RuLaSi (P4/nmm), (001) biaxial strain, ε = -4.5%
functional: SevenNet-0 (machine-learned potential)
minimum optical phonon frequency ω_min at the Γ point (imaginary modes negative): 67.36 cm-1

C40 moly disilicide, uniaxially strained by +1.6% along [1-100]
functional: PBEsol
remark: without LO-TO splitting
highest-frequency Γ mode without LO–TO splitting: 417 cm-1
measured: unstrained MoSi2 (I4/mmm): highest zone-centre phonon 440 cm⁻¹ (Raman scattering)